Computed values

## HfAl2O5 in Cmcm
GGA-PBEsol results
mean atomic volume: 11 Å³ per atom

## Al3GaPSb3 in Cm, (010) slab, 4.2 Å slab
PET-MAD-S 1.6 (machine-learned potential) results
E_surf: 0.5 J/m^2

## In2GaAsSb2 in Imm2
r²SCAN results
unit cell dimension a: 4.421 Å
lattice parameter b: 13.33 Å
unit cell dimension c: 6.257 Å

## L10 NiPd, (110) slab, 7.5 Å slab
GGA-PBEsol results
work function: 5.1 eV

## W4VGe3Si7 in Cm, neutral vacancy on the silicon sublattice (v_Si) (site 3 of 7), 30-site supercell, all Δμ = 0 relative to the elemental phases
LDA results
remark: doubtful: it includes the strain energy of another functional's geometry
defect formation enthalpy ΔHf: 2.8 eV

## HfTi3O8 in P2, Sn substituting for Ti (site 2 of 3), 1 in 6
GGA-PBEsol results
ΔE_sub: 4.2 eV

## rutile tin dioxide
HSE06@PBE results
calculated largest eigenvalue gap in the neighborhood of the Fermi level: 2.757 eV
calculated E_LUMO − E_HOMO: 2.757 eV
experimental value: band gap 3.6 eV (300 K, optical)

## SnSi4C5 in P3m1, neutral vacancy on the carbon sublattice (V_C) (site 4 of 5), 30 atoms per supercell
HSE03 results
remark: doubtful: the moment doesn't fit the electron count, so bands are partly filled on this k-mesh
net spin magnetization integrated over the cell: 0.667 Bohr magnetons
maximum atom-resolved spin moment: 0.063 Bohr magnetons

## MgTa2O6 (magnesium tantalate) in P4_2/mnm, (001) slab, 18.4 Å slab
GGA-PBEsol results
EA: 4.8 eV

## BiP (bismuth phosphide) in R3m, (11-20) slab, 12.2 Å slab
GGA-PBEsol results
⟨dNN⟩: 2.678 Å
z_max − z_min of the slab's atomic positions: 10.16 Å
separation of the closest pair of atoms: 2.642 Å

## CaGa2 in P63/mmc, (10-10) surface, 15.7 Å film
PET-OMat-S (machine-learned potential) results
E_surf: 1.1 J/m^2

## Al3Ga2In3N8 in Cm
GGA-PBEsol results
harmonic mean of the directional hole effective masses: 0.379 m₀